Computed values

Within WC, Na3InP2 (Ibam, no. 72) (biaxially strained by -1% in the (001) plane) is found to have an average volume per atom of 24.3 Å3/atom. Experimentally, unstrained Na3InP2 (P21/c) has a volume of 22.15 Å³/atom (diffraction).
LaZnSi (P63/mmc) was studied in HSE06, where its average volume per atom equals 22.6 Å3/atom.
Within PET-OMat-S (machine-learned potential), TaWGe2 (Pm, no. 6) is found to have an average volume per atom of 16.9 Å3/atom.
Within N12, ordered In0.5Ga0.5N (R-3m, no. 166) (biaxially strained by -0.8% in the (10-10) plane) is found to have an average volume per atom of 10.7 Å3/atom.
Within r2SCAN, Sc3Zn2Ga (P-3m1, no. 164) (biaxially strained by +1.6% in the (0001) plane) is found to have an average volume per atom of 19.0 Å3/atom.
Within LDA, Rb2TeBr4I2 (I4/m, no. 87) is found to have an average volume per atom of 34.0 Å3/atom.
ordered LiIn0.5Al0.5SeS (C2, no. 5) was studied in r2SCAN, where its average volume per atom equals 22.7 Å3/atom.
Within PET-OMat-S (machine-learned potential), WCoIrRh (I-4m2, no. 119) is found to have an average volume per atom of 13.8 Å3/atom.
Within PBEsol, ordered W0.75Mo0.25C (Pmm2, no. 25) is found to have an average volume per atom of 10.3 Å3/atom.
ordered GaP0.2As0.8 (I-4, no. 82) was studied in LDA, where its average volume per atom equals 21.7 Å3/atom.
Mg3ZrRh4 (P4/mmm, no. 123) was studied in r2SCAN, where its average volume per atom equals 15.4 Å3/atom.
Cd2PbS2Te (P3m1, no. 156) was studied in MS1, where its average volume per atom equals 32.2 Å3/atom.
Within PBEsol, cubic Cs2AgSbCl6 is found to have an average volume per atom of 29.5 Å3/atom. Experiment gives it a volume of 30.32 Å³/atom (213 K, diffraction).
Within HSE06+D3, CH4 (C2/c) (at 8 GPa) is found to have an average volume per atom of 5.6 Å3/atom.
Within rigid-ion Morse (force field), SiO2 (Pna21, no. 33) (remark: doubtful) is found to have an average volume per atom of 15.1 Å3/atom. Experiment gives SiO2 (P3221) a volume of 12.56 Å³/atom (diffraction).
PtPdIn (C2/m, no. 12) was studied in r2SCAN, where its average volume per atom equals 16.6 Å3/atom.
Within r2SCAN, MgS (F-43m, no. 216) is found to have an average volume per atom of 22.7 Å3/atom. In experiments on MgS (Fm-3m), the volume is 17.61 Å³/atom (diffraction).
Within PBEsol, Ba2ZnSeO6 (Fm-3m, no. 225) (biaxially strained by +1.2% in the (001) plane) is found to have an average volume per atom of 12.6 Å3/atom.
Si2CGe (I-42d, no. 122) (biaxially strained by -2.25% in the (001) plane) was studied in LDA, where its average volume per atom equals 14.2 Å3/atom.
Within PBEsol, IrNi7 (Fm-3m, no. 225) is found to have an average volume per atom of 10.9 Å3/atom.
Mg4Sc4ZnCu (Cmmm, no. 65) was studied in PBEsol, where its average volume per atom equals 20.6 Å3/atom.
Within LDA, SrMgAuAg (R3m, no. 160) is found to have an average volume per atom of 23.7 Å3/atom.
Within PET-OMAD-S (machine-learned potential), BaAgZnIn (R3m, no. 160) is found to have an average volume per atom of 27.3 Å3/atom.
Within r2SCANh, PbLa2TiO6 (R-3, no. 148) is found to have an average volume per atom of 14.9 Å3/atom.